## Ba<sub>2</sub>O<sub>6</sub>PbZr in P4/mmm
DFT-r2SCAN results
atomic volume: 15.3 A^3/atom

## Hf<sub>2</sub>S<sub>7</sub>SeSn<sub>2</sub> in P1
DFT-PBEsol results
atomic volume: 20.2 A^3/atom

## As<sub>3</sub>Ga<sub>4</sub>In<sub>2</sub>P<sub>3</sub> in Cm
PET-OMAD-S (machine-learned potential) results
atomic volume: 23.1 A^3/atom

## Al<sub>12</sub>As<sub>8</sub>P<sub>3</sub>Sb in Cm
DFT-PBE results
atomic volume: 23.3 A^3/atom

## ScInN2 in R3m
DFT-r2SCAN results
atomic volume: 15.0 A^3/atom

## Ge<sub>2</sub>Sb<sub>2</sub>Te<sub>5</sub> in Cm
DFT (LDA) results
atomic volume: 29.3 A^3/atom

## S<sub>4</sub>V<sub>3</sub> in P6<sub>3</sub>/m
DFT-r2SCAN results
atomic volume: 16.5 A^3/atom
experimental value: volume = 16.99 Å³/atom (295 K, diffraction)

## O<sub>2</sub>Ti in Pnma
SevenNet-l3i5 (machine-learned potential) results
atomic volume: 17.1 A^3/atom
experimental value: O2Ti (P42/mnm): volume = 10.38 Å³/atom (diffraction)

## AlAs<sub>2</sub>In<sub>3</sub>P<sub>2</sub> in Fmm2
SevenNet-l3i5 (machine-learned potential) results
atomic volume: 26.5 A^3/atom

## AlInS<sub>3</sub> in R3c
DFT-PBEsol results
atomic volume: 19.2 A^3/atom

## BaO<sub>3</sub>Zr in Imma
DFT-PBEsol results
atomic volume: 14.7 A^3/atom
experimental value: BaO3Zr (Pm-3m): volume = 14.73 Å³/atom (diffraction)

## Ga<sub>3</sub>Ir in P4<sub>2</sub>/mnm
MACE-MPA-0 (machine-learned potential) results
atomic volume: 18.0 A^3/atom

## Al<sub>2</sub>BiLuO<sub>6</sub> in R3
DFT-PBEsol results
atomic volume: 10.7 A^3/atom

## A15 Cr<sub>3</sub>Si
DFT-PBEsol results
atomic volume: 11.1 A^3/atom
experimental value: volume = 11.81 Å³/atom (diffraction)

## HfSSe in P3m1
PET-OMat-S+D3(BJ) (machine-learned potential) results
atomic volume: 23.0 A^3/atom

## epsilon-NTa in P-62m
DFT-PBEsol results
atomic volume: 11.2 A^3/atom
experimental value: volume = 11.34 Å³/atom (diffraction)

## AlBN<sub>2</sub> in Pmn2<sub>1</sub>
DFT-PBEsol results
atomic volume: 8.0 A^3/atom

## Br<sub>3</sub>Cl<sub>3</sub>K<sub>2</sub>W in Fmm2
SevenNet-l3i5 (machine-learned potential) results
atomic volume: 31.1 A^3/atom

## AgCdIn in Fmmm
SevenNet-l3i5 (machine-learned potential) results
atomic volume: 22.5 A^3/atom

## As<sub>4</sub>Ga<sub>3</sub>In<sub>2</sub>P in R3m
DFT-PBEsol results
atomic volume: 24.3 A^3/atom

## Al<sub>8</sub>Cu<sub>2</sub>IrPt in P422
DFT-PBE results
atomic volume: 15.6 A^3/atom

## CN<sub>2</sub>Nb<sub>2</sub>Ta<sub>4</sub> in C2
PET-OMat-S (machine-learned potential) results
atomic volume: 13.8 A^3/atom

## B<sub>12</sub>Gd in Fm-3m
DFT-PBEsol results
atomic volume: 8.0 A^3/atom

## monoclinic NaOH in P21/m
DFT-PBEsol results
atomic volume: 10.5 A^3/atom
experimental value: volume = 10.98 Å³/atom (diffraction)